With r2SCANh, we obtain for SnSb32O47 in P1 an atomic volume of 18.0 Å^3/atom.

Calculations on Pb2Al2S3 in P-3m1 with r²SCAN yield a crystal density of 5.43 g/cm3, a cohesion energy of 3.94 eV per atom and a density of states at the Fermi energy of 0.144 per eV per atom.

As measured, (N2Se2S)(CF3SO3) (P21/c) has a volume of 15.96 Å³/atom (diffraction). With r2SCAN+rVV10, we obtain for (N2Se2S)(CF3SO3) in P2_1/c an atomic volume of 15.2 Å^3/atom.

With r²SCAN, we obtain for CdInO(BO3) in Pnma a computed band gap of 2.39 eV.

Calculations on La2Ti3O7Se2 in Cmc2_1 with HSE06 yield an E_form of -3.00 eV per atom.

Calculations on Cu9Sn6Sb2 in P-3m1 with r2SCAN+rVV10 yield an atomic volume of 18.4 Å^3/atom.

Calculations on the (11-2) surface of Cu2CdGe3S8 in C2 with r²SCAN (remark: may be polar) yield a γ_surf of 0.42 J/m2.

With r²SCAN, we obtain for LaUS2 in R-3m (remark: with spin-orbit coupling) a decomposition energy ΔEd (compound minus competing phases) of 44 meV/atom.